Computed values

- BaLaScO4 in #107: GW (G0W0@PBE) theoretical smallest direct gap 4.861 eV
- HfO2 in #137: GW (G0W0@PBE) theoretical smallest direct gap 6.245 eV [experiment: HfO2 (monoclinic, P21/c): smallest direct gap 5.61 eV (powder, 300 K, diffuse reflectance)]
- TiTaAg2 in P4/mmm: EAM (force field) (remark: doubtful: it relaxed to a cell whose proportions differ from the given one's by over 8%) elastic constant C11 255.2 GPa, elastic constant C12 52.98 GPa, elastic constant C13 99.83 GPa, elastic constant C33 161.9 GPa, elastic constant C44 44.04 GPa
- Li2SrGeS4 in I-42m, +0.8% biaxial strain in the (001) plane: DFT (LDA) (remark: without LO-TO splitting) top optical phonon 393 cm⁻¹
- Na3PS4 in #217: DFT-PBEsol static permittivity 11.3
- HfSSe in #156, shear strain of +3% between the [0001] and [1-100] directions: rev-vdW-DF2 theoretical smallest direct gap 1.601 eV
- PbSi4C5 in #160: SevenNet-l3i5 (machine-learned potential) lowest optical phonon at the zone centre (negative if imaginary) 76.93 cm⁻¹
- MoSeTe, two-dimensional structure: DFT-PBE work function 4.70 eV